| Compound | Space group | Case | lab value | Functional | Remark | Result |
|---|---|---|---|---|---|---|
| ε-In<sub>2</sub>S<sub>3</sub> (0001) surface | - | 8.9 Å film | - | LDA | - | E<sub>vac</sub> − E<sub>CBM</sub> 5.38 eV |
| SnCu | - | (10-10) surface slab, about 11 Å thick, with Pt for the outermost Sn | - | LDA | - | average nearest-neighbour interatomic distance 2.456 Å; thickness t measured between outermost atomic centres 7.436 Å; distance from a substituted site to the nearest host atom in the film 2.548 Å |
| Cu | Fm-3m | - | volume = 11.79 Å³/atom (293 K, diffraction) | PBE | - | V/N 12.0 Å3/atom |
| Ag<sub>2</sub>NbAsO<sub>6</sub> | R32 | - | - | r2SCAN | - | formation energy -1.13 eV atom⁻¹ |
| MgCdSe2 | P3m1 | (11-20) surface, 6.4 Å film | - | HSE06@PBE | - | calculated E<sub>g</sub> (direct) 3.029 eV |
| rutile TiO<sub>2</sub> | - | - | a = 4.58 Å (rutile) | r2SCAN | - | lattice parameter along the a axis 4.597 Å; unit cell dimension c 2.954 Å |
| Laves phase KBi<sub>2</sub> | - | Sb<sub>Bi</sub> defect, 1 in 16 | - | SCAN | doubtful: it includes the strain energy of another functional's geometry | substitution energy E<sub>sub</sub> 0.07 eV |
| TaSTe | R3m | 2D sheet, 1 layer | - | PBE+D3(BJ) | - | average nearest-neighbour interatomic distance 2.579 Å; thickness t measured between outermost atomic centres 3.380 Å; lattice parameter along the a axis 3.485 Å |
| H<sub>2</sub>CdO<sub>2</sub> | P-3m1 | Cd<sub>i</sub><sup>×</sup> defect, under +1% of biaxial strain in the (0001) plane (on the ordered crystal's own axes), 45-atom cell, from the pure elements | - | LDA | doubtful: it includes the strain energy of another functional's geometry | E<sub>form</sub> 1.03 eV |
| CdBe3S3Se | P3m1 | - | - | PBE | - | calculated maximum gap around the Fermi energy 2.132 eV; calculated E<sub>gap</sub> (HOMO-LUMO) 2.132 eV |
| W2TeSSe2 | Pm | - | - | rev-vdW-DF2 | - | calculated bandgap energy 0.73 eV |
| GeSi<sub>2</sub>N<sub>4</sub> | R3m | Si<sub>Ge</sub><sup>×</sup> defect (6-fold site), 28-atom cell, from the pure elements | - | PBE | - | E<sub>form</sub> -2.79 eV |